[PBEsol] rhombohedral Ba2Pt [R-3m, No. 166]: bulk modulus = 15 GPa
[TM] tetragonal YScSi [I4/mmm, No. 139] (remark: doubtful: it includes the strain energy of another functional's geometry): ΔHf = -0.74 eV per atom
[HSE06] trigonal CaAu2AgZn2 [P-3m1, No. 164], (0001)-plane biaxial strain: -3%: wavenumber of the lowest-lying optical phonon at the Brillouin zone centre (negative if imaginary) = 59.65 cm^-1
[DD-r²SCANH+SOC] trigonal RbLiZrF6 [P312, No. 149], at the lattice parameters of RbLiTiF6: calculated smallest direct gap = 13.49 eV
[r²SCAN] tetragonal RhNi3 [I4/mmm, No. 139] (remark: without LO-TO splitting): ω_max(Γ) = 267 cm^-1
[HSE06] rhombohedral CdHg2Zn2Se5 [R3m, No. 160], (0001)-plane biaxial strain: +3.6%: calculated band gap = 0.77 eV
[HSE06] rhombohedral CoIr3Sb4Te4 [R3, No. 146], (0001)-plane biaxial strain: +2.4%: lattice strain perpendicular to the (0001) planes = -1.442 %
[r²SCAN] rhombohedral Pb3Hg2Se2Te3 [R3m, No. 160]: mean atomic volume = 30.0 Å3/atom
[OFR2] tetragonal Ta4Pt [I4/m, No. 87]: N(E) within ~0.4 eV of EF = 0.751 states/eV per atom
[HSE06] sinoite (disilicon dinitride oxide), +1.6% biaxial strain in (100), no Poisson relaxation: calculated smallest direct gap = 6.360 eV
[rigid-ion Morse (force field)] thortveitite-type scandium pyrogermanate [C2/m, No. 12], (100)-plane biaxial strain: -3%: E_strained − E_unstrained = 18.83 meV per atom, half-trace of the in-plane stress tensor (compression negative) = -8.076 GPa
[PBEsol] rhombohedral Ba2CuO2F [R-3m, No. 166]: mean atomic volume = 21.1 Å3/atom
[HSE06] magnesium metagermanate ilmenite: mean atomic volume = 9.7 Å3/atom; vs lab value: volume = 9.67 Å³/atom (diffraction)
[LDA] monoclinic RbTlTeSe4 [Cm, No. 8]: calculated smallest direct gap = 0.808 eV
[DSH] orthorhombic Sr2CdO3 [Imm2, No. 44], (001)-plane biaxial strain: +2.4%: calculated smallest direct gap = 4.085 eV
[r²SCAN] orthorhombic TaPt2 [Immm, No. 71]: electron-phonon coupling strength λ = 0.454, 300 K electron mean free path = 8.684 nm
[rVV10] Sb4Se4TeS [P2/m], -0.5% biaxial strain in the (001) plane: mean atomic volume = 28.5 Å3/atom
[LDA] monoclinic PtPdTe4 [P2_1/c, No. 14]: calculated band gap = 0.00 eV
[PBEsol] CdZn3Se3Te [Cm]: mean atomic volume = 25.1 Å3/atom
[HSE06] trigonal RbZnInBr6 [P312, No. 149]: wavenumber of the lowest-lying optical phonon at the Brillouin zone centre (negative if imaginary) = 43.43 cm^-1
[r²SCAN+rVV10] monoclinic MgMoSe4 [C2/c, No. 15]: average distance from Mo to its 6 nearest neighbors = 2.547 Å
[PET-OMAD-S (machine-learned potential)] stannite-type Cu2HgGeTe4: ΔHf = -0.07 eV per atom
[HSE06] orthorhombic Ga2AlB2N5 [Imm2, No. 44], 2 GPa: calculated smallest direct gap = 4.210 eV
[r²SCAN] rhombohedral Nb2WC2 [R3m, No. 160]: mean atomic volume = 12.4 Å3/atom